DFT results

DFT (PBEsol) run on intermetallic ZrTaNb (P3m1, trigonal), -1.2% biaxial strain in the (0001) plane finished: computed electronic band gap = 0.00 eV
LDA+U run on Mg2InVO6 (magnesium indium vanadium oxide) (R3, rhombohedral) finished: computed electronic band gap = 1.99 eV
DFT (PBEsol) run on BeCu3O4 (beryllium copper oxide) (P-43m, cubic) finished: computed electronic band gap = 0.00 eV
WC run on Ru4Ba2As3P (Amm2, orthorhombic) finished: computed electronic band gap = 0.00 eV
PBEsol+SOC run on Fe6GeO8 (Fm-3m, cubic), at 6 GPa finished: computed electronic band gap = 0.00 eV
hybrid DFT (HSE06) run on Ga2S2Te (I4_1md, tetragonal), -1% biaxial strain in the (110) plane finished: computed electronic band gap = 3.05 eV
SCAN run on ZrTa2SnSe8 (zirconium tantalum tin selenide) (P2/m, monoclinic), -1% uniaxial strain along [010] finished: computed electronic band gap = 0.00 eV
HSE06+D3(BJ) run on C10H12N2Se4 (P-1, triclinic) finished: computed electronic band gap = 3.34 eV
DD-RSH-CAM run on Pb2HfTiO6 (lead hafnium titanium oxide) (P4/mmm, tetragonal), P4/mmm order with 33% unlike pairs finished: computed electronic band gap = 3.55 eV
PBE0 run on CdAuAgSiSe4 (I-4, tetragonal) finished: computed electronic band gap = 1.60 eV
vdW-DF-cx run on Ru2BC (P-6m2, hexagonal) finished: computed electronic band gap = 0.00 eV
evGW0@r²SCAN run on scandium orthoniobate (Cmmm, orthorhombic), +1.6% uniaxial strain along [100], other dimensions held finished: computed electronic band gap = 3.79 eV [lab value: unstrained ScNbO4 (monoclinic wolframite-type, P2/c): band gap 4.8 eV (powder, UV-vis diffuse reflectance)]
DD-RSH-CAM run on C6H11Cl3O2 (P21/c), at 1 GPa finished: computed electronic band gap = 9.76 eV
HSE06+D3(BJ) run on Ti3Hf3S2Se10 (Cm, monoclinic) finished: computed electronic band gap = 0.57 eV
r²SCANh run on Sc2LiAgS4 (scandium lithium silver sulfide) (Ima2, orthorhombic), on the lattice of Sc2LiAgSe4 finished: computed electronic band gap = 2.02 eV
r²SCAN+rVV10 run on intermetallic NiPdIn2 (Pmm2, orthorhombic), -1% biaxial strain in the (001) plane finished: computed electronic band gap = 0.00 eV
MN15 run on KLiNb2S6 (potassium lithium niobium sulfide) (R3, rhombohedral) finished: computed electronic band gap = 3.54 eV
SCAN+rVV10 run on Ba3La3LuO9 (barium lanthanum lutetium oxide) (R3, rhombohedral) finished: computed electronic band gap = 3.38 eV
r²SCAN+D3(BJ) run on C22H24S2 (P-1), at 3 GPa finished: computed electronic band gap = 2.46 eV
DFT-LDA run on wurtzite magnesium monosulfide (P6_3mc, hexagonal), started as wurtzite finished: computed electronic band gap = 3.09 eV
HISS run on Ba2ScBiN6 (barium scandium bismuth nitride) (P4/mmm, tetragonal), +0.8% uniaxial strain along [110] finished: computed electronic band gap = 0.00 eV
DD-r²SCANH run on C14H12O8S4 (P-1, triclinic), at 1.5 GPa finished: computed electronic band gap = 2.39 eV
HSE06+D3 run on C4H5N3O5 (P-1, triclinic), -1.5% biaxial strain in the (001) plane finished: computed electronic band gap = 3.74 eV
HSE06+D3(BJ) run on Cu4Sb4Se3STe4 (Pm, monoclinic) finished: computed electronic band gap = 0.85 eV